Calculated properties

According to LAK, fluorite-type PtAl2 (space group No. 225) (+2% uniaxial deformation along [111], cell otherwise fixed) has a density of states within about 0.2 eV of the Fermi energy of 0.382 states/eV per atom, an average Fermi velocity of 10.29 10⁵ m/s, a strain energy per atom of 4.619 meV/atom and a uniaxial stress (+ tensile, − compressive) of 4.122 GPa.
At the GGA-PBEsol level, K2CdTiO4 (space group I-4) (+3.38% shear strain between [001] and [110]) (remark: doubtful) shows a harmonic mean of the directional hole effective masses of 5.204 m_e.
According to PBEsol+SOC, Fe6GaGe2 (space group No. 189) has a net magnetization of 1.35 Bohr magnetons per atom.
According to r²SCAN, TaAsP (space group No. 13) (uniaxial strain ε = -0.8% along [010]) has a V/N of 16.9 A^3/atom.
At the r²SCAN level, Ta7W (space group No. 12) shows a V/N of 17.8 A^3/atom.
According to GGA-PBEsol, Pd6PbSb (space group No. 123) has a theoretical E_gap of 0.00 eV.
At the GGA-PBEsol level, InBr (space group No. 63) ((010) biaxial strain, ε = -3%) shows an a-axis lattice constant of 4.333 angstrom, a cell parameter along the b axis of 12.33 angstrom, a c of 4.345 angstrom, a volumetric mass density of 5.571 g/cc, a ⟨d_NN⟩ of 3.026 angstrom and a minimum first-shell distance around Br of 3.026 angstrom. As measured, InBr (Cmcm) has a = 4.46, b = 12.39, c = 4.73 Å (diffraction, on the paper's own axes). As measured, unstrained InBr (orthorhombic, Cmcm) has a density of 4.96 g/cm³.
According to PET-OMat-S (machine-learned potential), Cr5W4 (space group No. 164) has a C44 of 130.6 GPa, a Poisson's ratio (Voigt–Reuss–Hill average) of 0.300, a polycrystalline longitudinal elastic wave velocity v_l of 5.580 km/s, a transverse acoustic velocity v_T in polycrystalline form of 2.982 km/s and a θ_D from elastic constants of 414.7 K.
According to HSEsol, Na6Si2O7 (space group No. 13) (lattice parameters set to Ag6Si2O7 values) has a theoretical smallest valence-to-conduction band gap at the same k-point of 4.809 eV.
At the optB88-vdW+SOC level, HfCrAl6 (space group No. 123) shows a net magnetization of 0.19 Bohr magnetons per atom.
At the r2SCAN+D3(BJ)-ATM level, Sr5Ag (space group No. 123) shows a ΔE_f of -0.06 eV/atom.
At the GGA-PBEsol level, RbAmO2F2 (space group No. 166) shows a maximum spin magnetic moment on a single atom of 3.393 μB.
According to r²SCAN, wolframite InTaO4 (space group No. 13) ((010) biaxial strain, ε = +1%) has a harmonic mean of the directional hole effective masses of 1.998 m_e, a median photon energy of the optical transitions of 8.171 eV, a strain energy per atom of 2.106 meV/atom and a mean in-plane stress σ_∥ (positive = tensile) of 3.024 GPa.
According to HSE, LiSc2BiO6 (space group No. 146) (ordering with R3 symmetry, 12% of pairs unlike) has a volumetric mass density of 5.402 g/cc, a ⟨d_NN⟩ of 2.021 angstrom, an a-axis lattice constant of 5.375 angstrom and a c of 29.62 angstrom.
According to GGA-PBEsol, Mn4Pt2LiCu (space group No. 21) has a V/N of 12.9 A^3/atom.
At the HSE level, AgAu2Sb (space group No. 123) (lattice parameters set to InAu2Sb values) shows a theoretical E_gap of 0.00 eV.
At the RPA@r2SCAN level, Li3Sn (space group No. 225) (remark: doubtful: it includes the strain energy of another functional's geometry) shows a ΔE_f of -0.40 eV/atom.
At the GGA-PBEsol level, La3ZrIr2Rh2 (space group No. 99) shows a density of states within about 0.2 eV of the Fermi energy of 0.604 states/eV per atom.
At the r2SCAN+D4 level, C5H4P2O3Se2 (space group No. 2) (under 2 GPa) (remark: doubtful) shows a CBM effective mass of 2.16 m_e.
At the GGA-PBEsol level, Ag2ZnBr2I2 (space group No. 1) (remark: without LO-TO splitting) shows a highest Γ-point phonon frequency of 203 cm-1.
At the PET-OMAD-S (machine-learned potential) level, Nb6MoPd (space group No. 47) shows an energy relative to the I4/mmm ordering of -32.44 meV/atom.
According to r²SCAN, WGaF6 (space group No. 216) has a density of states within about 0.2 eV of the Fermi energy of 1.827 states/eV per atom.
According to HSE, NiAl2 (space group No. 225) has a V/N of 14.9 A^3/atom.
At the GGA-PBEsol level, CoPt6In (space group P4/mmm) (-0.5% biaxial strain in the (001) plane) (remark: not the ground state) shows a density of states within about 0.2 eV of the Fermi energy of 1.145 states/eV per atom, a spin polarization around the Fermi energy of -24.48 %, a maximum spin magnetic moment on a single atom of 2.064 μB, a MAE (positive for easy axis) of 0.047 meV/atom, a magneto-crystalline anisotropy energy (MAE) per volume (positive values favour an easy axis) of 0.500 MJ/m³ and an orbital moment m_orb of the most strongly magnetic element of 0.019 μB.